DFT results

## tetragonal TlCrICl2 (I4/m, #87)
PBE results
ρ_calc: 4.64 g cm⁻³
decomposition energy ΔEd (compound minus competing phases): 31 meV/atom
cohesive energy: 2.93 eV atom⁻¹

## monoclinic Y2C2Te (C2/m, #12)
r2SCAN results
ρ_calc: 5.48 g cm⁻³
decomposition energy ΔEd (compound minus competing phases): -38 meV/atom
cohesive energy: 6.08 eV atom⁻¹
DOS(EF): 0.35 per eV per atom

## cubic In3TaS4 (I-43m, #217)
r²SCAN+rVV10 results
ρ_calc: 5.04 g cm⁻³
decomposition energy ΔEd (compound minus competing phases): 217 meV/atom
cohesive energy: 4.22 eV atom⁻¹

## Si3O4F4 (I-42d)
r2SCAN results
E_f: -3.16 eV atom⁻¹

## rhombohedral Li3MnH6 (R3, #146)
r2SCAN results
largest local moment: 1.51 Bohr magnetons
μ0M: 0.29 T
energy of the lowest non-ferromagnetic order relative to the ferromagnetic state: 4 meV per magnetic atom

## monoclinic PdI3Cl (Cc, #9)
r²SCAN+rVV10 results
net spin moment: 0.00 μ_B/atom

## Ni3TeO6 (R3)
r²SCAN+U results
atomic volume: 10.4 Å³/atom
experiment: volume = 10.34 Å³/atom (diffraction)

## orthorhombic Rb2GaAlH4 (Pmma, #51)
r2SCAN results
theoretical band gap: 1.08 eV

## tetragonal Ba2BiCoO6 (I4/mmm, #139), transition: Néel
r²SCAN+U fit to orders results
Curie-Weiss temperature from energy mapping: -668 K
magnon bandwidth W from a fit to the energies of magnetic configurations: 68 meV
magnon velocity from energy mapping: 42.9 km s⁻¹

## Gd2O2Te (I4/mmm)
r2SCAN results
G: 41 GPa
Young's modulus: 106 GPa

## tetragonal Ag2HgGeTe4 (I-4, #82)
r²SCAN+rVV10 results
ρ_calc: 6.55 g cm⁻³
cohesive energy: 2.73 eV atom⁻¹

## TlLaHf2S6 (Pmn21)
r²SCAN+rVV10 results
E_f: -1.82 eV atom⁻¹